Simulation summary

UNTe in P4/nmm; PBE; largest atomic moment: 0.93 μB; magnetisation: 0.18 T; size of the spin polarisation at Fermi level: 100 %; lead of parallel spins over the best other order: 10 meV per magnetic atom
MnZr2Cl6 in P-3m1; r²SCAN+U; largest atomic moment: 4.45 μB; magnetisation: 0.00 T; lead of parallel spins over the best other order: -8.7 meV per magnetic atom
Mg4Ni2PtO8 in I4/mmm; r2SCAN; largest atomic moment: 1.58 μB; magnetisation: 0.00 T; lead of parallel spins over the best other order: -177 meV per magnetic atom
SrBiRuO6 in P-31m; r2SCAN; largest atomic moment: 1.63 μB; magnetisation: 0.26 T
NpPt2Ge2 in P21/c; PBEsol; largest atomic moment: 3.59 μB; magnetisation: 0.00 T; size of the spin polarisation at Fermi level: 0.0 %; lead of parallel spins over the best other order: -35 meV per magnetic atom
MnFeBe4 in P-3m1; r2SCAN; largest atomic moment: 2.93 μB; magnetisation: 0.00 T; size of the spin polarisation at Fermi level: 0.0 %; lead of parallel spins over the best other order: -115 meV per magnetic atom
Ti2Ni3Be in P63/mmc; r2SCAN; largest atomic moment: 0.51 μB; magnetisation: 0.27 T; size of the spin polarisation at Fermi level: 27 %; lead of parallel spins over the best other order: 18 meV per magnetic atom
BiCoO3 in Pbcm; r²SCAN+U; largest atomic moment: 2.73 μB; magnetisation: 0.00 T; lead of parallel spins over the best other order: -153.8 meV per magnetic atom; vs observed: BiCoO3 (tetragonal, P4mm): ordered moment = 2.93 μB (for Co, 300 K)
AgFeSiO4 in I-4; r²SCAN+rVV10; largest atomic moment: 3.70 μB; magnetisation: 0.00 T; lead of parallel spins over the best other order: -8 meV per magnetic atom
NaMnAs in P4/nmm; r2SCAN; largest atomic moment: 3.96 μB; magnetisation: 0.00 T; lead of parallel spins over the best other order: -461 meV per magnetic atom; vs observed: ordered moment = 4 μB (tetragonal Cu2Sb-type, powder, for Mn, neutron diffraction)
Mn3PtB2 in Amm2; r2SCAN; largest atomic moment: 2.81 μB; magnetisation: 0.00 T; size of the spin polarisation at Fermi level: 0.0 %; lead of parallel spins over the best other order: -6 meV per magnetic atom
Mn2RhPt2 in I4mm; PBE; largest atomic moment: 3.53 μB; magnetisation: 0.00 T; size of the spin polarisation at Fermi level: 0.0 %; lead of parallel spins over the best other order: -321 meV per magnetic atom